Simulation summary

Within optB86b-vdW, Ag₃AuSe₂ (space group R32) (uniaxially strained by -2% along [112̄0]) is found to have a calculated energy gap of 0.00 eV. When unstrained Ag3AuSe2 (I4132) is measured, the band gap is 0.9 eV (powder, diffuse reflectance).
ordered ZnSn₀.₅Si₀.₅N₂ (space group I4̄) ((001) in-plane biaxial strain of +2%) was studied in DFT-HSE06, where its calculated energy gap equals 2.66 eV.
Within B1WC, Li₃SbS₄ (lithium thioantimonate) (space group I4̄2m) is found to have a calculated energy gap of 3.35 eV.
Within DFT-HSE06, B₂PSb (space group R3m) (+4.5% biaxial strain in (112̄0), no Poisson relaxation) is found to have a calculated energy gap of 0.72 eV.
Hf4GaSi (space group I422) was studied in DFT-HSE06, where its calculated energy gap equals 0.00 eV.
Within DFT-r2SCAN, chalcopyrite zinc tin nitride (+2% [001] uniaxial strain, lateral dimensions fixed) is found to have a calculated energy gap of 0.32 eV.
In₃BN₄ (space group P4̄3m) was studied in DFT-HSE06, where its calculated energy gap equals 0.81 eV.
AlBN₂ (space group R3m) (at 6 GPa) was studied in DFT-PBEsol, where its calculated energy gap equals 3.01 eV.